Formula  Space group  System  experiment  Theory  Remark  Result
B5P3AsSb  R3m  +1.8% shear strain between [1-100] and [0001]  -  GFN1-xTB (tight binding)  -  calculated Eg (direct) 1.906 eV
monoclinic Nb4Ta3TiSi4  C2/m, #12  -  -  r2SCAN+SOC  -  mean atomic volume 16.4 Å³/atom
tetragonal TaPt2  I4/mmm, #139  -  -  MACE-MPA-0 (machine-learned potential)  -  GH 72.55 GPa; Young's modulus (Voigt–Reuss–Hill average) 199.2 GPa; elastic modulus C11 317.5 GPa; elastic modulus C12 290.7 GPa; elastic modulus C13 166.1 GPa; elastic modulus C33 466.0 GPa
tetragonal HfPtPdCu  I-4m2, #119  ε_biax = +2.4% in the (001) plane  -  DFT-HSE06  -  near-Fermi-level density of states (DOS, window half-width ≈ 0.2 eV) 0.324 states/eV per atom; mean Fermi velocity ⟨vF⟩ 6.491 10⁵ m/s; average in-plane stress (tensile positive) 4.581 GPa
Sc4InAlN6  Amm2  -  -  TM  -  conduction-band effective mass 0.33 m_e
tetragonal Y5RuAl4  P4/mmm, #123  -  -  PET-MAD-S 1.6 (machine-learned potential)  without LO-TO splitting  highest optical phonon frequency at Γ 244 cm-1
c-BN  -  ε_biax = -0.5% in the (111) plane  unstrained BN (zinc blende, F-43m): highest zone-centre phonon 1055 cm⁻¹ (UV Raman)  DFT-PBEsol  without LO-TO splitting  highest optical phonon frequency at Γ 1064 cm-1
trigonal ordered Ga0.5Al0.5Se0.5S0.5  P3m1, #156  -  -  MS0  -  direction-averaged hole mass mh (harmonic mean) 0.529 m_e
orthorhombic TiPtZn  Cmcm, #63  -  -  DFT-r2SCAN  -  λ 0.634; mean free path of electrons at 300 K 4.736 nm
Fr2CaCl4  I4/mmm  -  -  DFT-PBEsol  -  GH 8.56 GPa; Young's modulus (Voigt–Reuss–Hill average) 22.41 GPa; elastic modulus C11 42.92 GPa; elastic modulus C12 7.09 GPa; elastic modulus C13 9.69 GPa
hexagonal RuW3CN3  P-6m2, #187  -  -  DFT-PBEsol  -  mean atomic volume 10.0 Å³/atom
L21 MnCo2Al  -  ε_biax = +1.2% in the (111) plane  -  CHGNet 0.3.0 (machine-learned potential)  -  mean atomic volume 11.7 Å³/atom
trigonal ordered CdSe0.5Te0.5  P3m1, #156  -  -  MACE-MPA-0 (machine-learned potential)  -  frequency of the lowest Γ-point optical mode (negative values denote imaginary frequencies) 23.58 cm-1
tetragonal ordered Cd0.75Hg0.25TlCl  I-42m, #121  ε_biax = +1.2% in the (001) plane  -  DFT-r2SCAN  -  mean atomic volume 30.1 Å³/atom
rhombohedral ordered PbS0.25Se0.5Te0.25  R3m, #160  -  -  SevenNet-l3i5 (machine-learned potential)  without LO-TO splitting  highest optical phonon frequency at Γ 195 cm-1
Cd3Zn2Se2Te3  R3m  -1.5% biaxial strain in the (0001) plane  -  DFT-HSE06  -  calculated bandgap energy 1.15 eV
cubic TiTaNb2  Fm-3m, #225  -  -  DFT (LDA)  -  bulk modulus B 177 GPa
monoclinic TaTiMo2  C2/m, #12  at the lattice parameters of TaWMo2  -  DFT-PBEsol  -  λ 0.734; mean free path of electrons at 300 K 4.263 nm
LaZrPd2Sb2  P-3m1  -  -  DFT (LDA)  -  mean atomic volume 21.4 Å³/atom
Ba2PtCu  Amm2  -  -  AM05  -  near-Fermi-level density of states (DOS, window half-width ≈ 0.2 eV) 0.679 states/eV per atom; mean Fermi velocity ⟨vF⟩ 4.035 10⁵ m/s
hexagonal HfPt2Ga  P63/mmc, #194  -  -  DFT-r2SCAN  -  unit cell dimension a 4.272 Å; unit-cell parameter c 8.606 Å; density ρ 15.59 g cm⁻³; mean NN distance 2.644 Å; shortest Hf–neighbor distance in the first coordination shell 2.831 Å; distance from Hf to its farthest first-shell neighbor 3.273 Å
TiNiC  P-62m  -  -  DFT-r2SCAN  -  ΔHf -0.46 eV per atom
trigonal SrLaAg2Ga2  P-3m1, #164  -  -  SevenNet-0 (machine-learned potential)  -  ΔHf -0.44 eV per atom
tetragonal CeCuOS  P4/nmm, #129  -  -  DFT-r2SCAN  -  near-Fermi-level density of states (DOS, window half-width ≈ 0.2 eV) 0.533 states/eV per atom; spin polarisation in the vicinity of the Fermi level 99.94 %; maximum local spin moment 0.895 μ_B